## ZrSc2O (P6_3/mmc)
DFT-LDA results
heat of formation: -1.8 eV/atom

## C40 TiSi2 (P6222)
DFT (r2SCAN) results
unit-cell parameter a: 4.705 Å
c-axis lattice parameter: 6.562 Å
volumetric mass density: 4.119 g/cm³
nearest-neighbor distance averaged over all atoms: 2.564 Å
smallest first-neighbour distance of titanium: 2.586 Å
distance from titanium to the furthest atom in its first coordination sphere: 2.758 Å
experiment: TiSi2 (Fddd): density 4.12 g/cm³ (X-ray density); TiSi2 (P6422): a = 4.71, c = 6.53 Å (film, convergent-beam electron diffraction with pattern matching)